Simulation summary

Calculations on Co2TaGa (Fm-3m) with r2SCAN+DMFT at 600 K with a fixed double counting, paramagnetic yield a theoretical paramagnetic-phase band gap from dynamical mean-field theory of 0.0 eV and a largest instantaneous local magnetic moment along one axis from DMFT of 1.42 Bohr magnetons.
Calculations on Ti5Si4 (P41212) with PBEsol+DMFT at 600 K with a fixed double counting, paramagnetic yield a theoretical paramagnetic-phase band gap from dynamical mean-field theory of 0.0 eV, a DMFT quasiparticle mass enhancement m*/mb of 1.18, a DMFT Sommerfeld coefficient Cel/T per formula unit of 17.1 mJ/(mol K²), a largest instantaneous local magnetic moment along one axis from DMFT of 1.65 Bohr magnetons and a largest screened local moment along one axis from paramagnetic DMFT of 0.14 Bohr magnetons.
With r2SCAN+DMFT at 600 K with a fixed double counting, paramagnetic, we obtain for TiGeSb (P4/nmm) a theoretical paramagnetic-phase band gap from dynamical mean-field theory of 0.0 eV, a DMFT quasiparticle mass enhancement m*/mb of 1.12, an instantaneous local moment (DFT+DMFT) of 1.602 Bohr magnetons and a DMFT local moment m_loc on long timescales of 0.06 Bohr magnetons.
With PBEsol+DMFT at 600 K with a fixed double counting, paramagnetic, we obtain for ZrTi₃C₂ (P3̄m1) a theoretical paramagnetic-phase band gap from dynamical mean-field theory of 0.0 eV, a DMFT quasiparticle mass enhancement m*/mb of 1.10, a DMFT Sommerfeld coefficient Cel/T per formula unit of 10.5 mJ/(mol K²), a largest instantaneous local magnetic moment along one axis from DMFT of 1.55 Bohr magnetons and a largest screened local moment along one axis from paramagnetic DMFT of 0.10 Bohr magnetons.
Calculations on Ti₄VGe₃ (I4/mcm) with r2SCAN+DMFT at 600 K with a fixed double counting, paramagnetic yield a theoretical paramagnetic-phase band gap from dynamical mean-field theory of 0.0 eV, a DMFT quasiparticle mass enhancement m*/mb of 1.25, a DMFT Sommerfeld coefficient Cel/T per formula unit of 17.7 mJ/(mol K²), an instantaneous local moment (DFT+DMFT) of 1.864 Bohr magnetons and a DMFT local moment m_loc on long timescales of 0.27 Bohr magnetons.
Calculations on CuNiGe₂O₆ (P1̄) (double counting: following, bands: r2scan, kelvin: 600) with r2SCAN+DMFT at 600 K, paramagnetic yield a theoretical paramagnetic-phase band gap from dynamical mean-field theory of 4.2 eV, a DMFT local moment m_loc on long timescales of 1.86 Bohr magnetons and an instantaneous local moment (DFT+DMFT) of 1.894 Bohr magnetons.
With r2SCAN+DMFT at 600 K with a fixed double counting, paramagnetic, we obtain for Mn₅SiB₂ (I4/mcm) a theoretical paramagnetic-phase band gap from dynamical mean-field theory of 0.0 eV, a largest instantaneous local magnetic moment along one axis from DMFT of 2.23 Bohr magnetons and a largest screened local moment along one axis from paramagnetic DMFT of 1.28 Bohr magnetons. In experiments on Mn5SiB2 (I4/mcm), the band gap is 0 eV (metallic, no gap).
Calculations on V8Co (I4/mmm) with PBEsol+DMFT at 600 K with a fixed double counting, paramagnetic yield a theoretical paramagnetic-phase band gap from dynamical mean-field theory of 0.0 eV, a DMFT quasiparticle mass enhancement m*/mb of 1.27, a DMFT Sommerfeld coefficient Cel/T per formula unit of 33.2 mJ/(mol K²), a largest instantaneous local magnetic moment along one axis from DMFT of 1.89 Bohr magnetons and a largest screened local moment along one axis from paramagnetic DMFT of 0.23 Bohr magnetons.
Calculations on Sr2Fe2Ge2N (C2/m) with r2SCAN+DMFT at 600 K with a fixed double counting, paramagnetic yield a theoretical paramagnetic-phase band gap from dynamical mean-field theory of 0.0 eV, a largest instantaneous local magnetic moment along one axis from DMFT of 1.97 Bohr magnetons and a largest screened local moment along one axis from paramagnetic DMFT of 0.55 Bohr magnetons.
With r2SCAN+DMFT at 600 K, paramagnetic, we obtain for TiTaN (P4/nmm) (double counting: following, bands: r2scan, kelvin: 600) a theoretical paramagnetic-phase band gap from dynamical mean-field theory of 0.0 eV, a DMFT quasiparticle mass enhancement m*/mb of 1.06, a DMFT local moment m_loc on long timescales of 0.06 Bohr magnetons and an instantaneous local moment (DFT+DMFT) of 1.445 Bohr magnetons.
Calculations on VMn2NiP2 (Pmc21) with PBEsol+DMFT at 600 K with a fixed double counting, paramagnetic yield a theoretical paramagnetic-phase band gap from dynamical mean-field theory of 0.0 eV, a largest instantaneous local magnetic moment along one axis from DMFT of 3.30 Bohr magnetons and a DMFT local moment m_loc on long timescales of 3.03 Bohr magnetons.